DFT results

* Al2In3N2P3 [R3m, #160], -1.2% uniaxial strain parallel to [1-100]: r²SCAN volume 19.2 Å³/atom
* GaScAg2SSe3 [P1, #1]: r²SCAN volume 25.3 Å³/atom
* Br3F [Cmc21], at 6 GPa: SCAN+rVV10 volume 21.4 Å³/atom
* Sr2AgAuO4 [C2/m], +0.5% biaxial strain in the (100) plane: PET-OMat-S (machine-learned potential) volume 16.3 Å³/atom
* Ti7Al intermetallic [P4/mmm, #123]: PET-OMat-S (machine-learned potential) volume 17.0 Å³/atom
* RuAl2 intermetallic [I4/mmm, #139], -1.5% uniaxial strain parallel to [110]: MACE-MPA-0 (machine-learned potential) volume 13.7 Å³/atom
* wurtzite CdS: PBEsol+D3 volume 24.2 Å³/atom [lab value: volume = 25.12 Å³/atom (diffraction)]
* CaGeTe2 [P4/mmm]: HSE volume 29.7 Å³/atom
* BiInSb2S6 [Imm2]: WC (remark: doubtful: it relaxed to a cell whose proportions differ from the given one's by over 8%) volume 23.0 Å³/atom
* HgMg3Te4 [Amm2], +2% uniaxial strain along [001]: GGA-PBEsol volume 33.8 Å³/atom
* B2 NiAl [Pm-3m]: GGA-PBEsol volume 11.7 Å³/atom [lab value: volume = 11.96 Å³/atom (diffraction)]
* ZnMgGeO4 [Imma, #74]: GGA-PBEsol volume 10.2 Å³/atom
* double perovskite ScNaCs2Br6 [Fm-3m, #225]: HSE volume 35.0 Å³/atom
* InGaAlN3 (indium gallium aluminum nitride) [P3m1, #156], biaxial ε_∥ = -3%, (11-20) plane: GGA-PBEsol volume 11.9 Å³/atom
* SnPb2STe2 [P3m1, #156], under 3 GPa: LAK volume 31.9 Å³/atom
* Ti4Fe intermetallic [I4/m, #87]: HSE volume 15.3 Å³/atom
* HgCdSTe [R3m, #160], biaxial ε_∥ = -1.2%, (10-10) plane: rev-vdW-DF2 volume 30.9 Å³/atom
* Al3In2P4As [R3m, #160]: r²SCAN volume 23.0 Å³/atom
* SrThI6 (strontium thorium iodide) [R-3, #148]: PET-MAD-S 1.6 (machine-learned potential) volume 47.7 Å³/atom
* NbMo5 intermetallic [Cmmm, #65]: r²SCAN volume 16.0 Å³/atom
* CdY2SiO6 [R-3]: SevenNet-l3i5 (machine-learned potential) volume 12.2 Å³/atom
* In4AsP3 [Cm, #8]: PET-OMat-S (machine-learned potential) volume 27.2 Å³/atom
* Mg3Zn2S4Te [P1]: AM05 volume 23.0 Å³/atom
* Mo2C (molybdenum carbide) [P-3m1, #164]: HSE volume 12.3 Å³/atom
* ilmenite-type ZnGeO3: PET-OMat-S (machine-learned potential) volume 10.3 Å³/atom
* Hg3Mg2Se3Te2 [R3m, #160], biaxial ε_∥ = -3%, (0001) plane: GGA-PBEsol volume 29.1 Å³/atom
* L12 Al3Zr, under 12 GPa: GGA-PBEsol volume 15.4 Å³/atom [lab value: Al3Zr (I4/mmm) at ambient pressure: volume = 17.34 Å³/atom (diffraction)]
* ZrTa7 intermetallic [P4/mmm, #123]: PET-OMat-S (machine-learned potential) volume 18.7 Å³/atom
* Li2RbSbBr6 [R-3, #148], biaxial ε_∥ = +1.6%, (0001) plane: vdW-DF-cx volume 32.9 Å³/atom
* HgS [C2]: r2SCAN+D3(BJ) volume 24.1 Å³/atom [lab value: HgS (F-43m): volume = 25.05 Å³/atom (diffraction)]
* beta-Ni4Mo: r2SCAN+rVV10 volume 11.2 Å³/atom [lab value: volume = 11.66 Å³/atom (diffraction)]
* HfGeO4 [I4_1/amd, #141]: PET-OMat-S (machine-learned potential) volume 11.8 Å³/atom [lab value: HfGeO4 (I41/a): volume = 10.34 Å³/atom (diffraction)]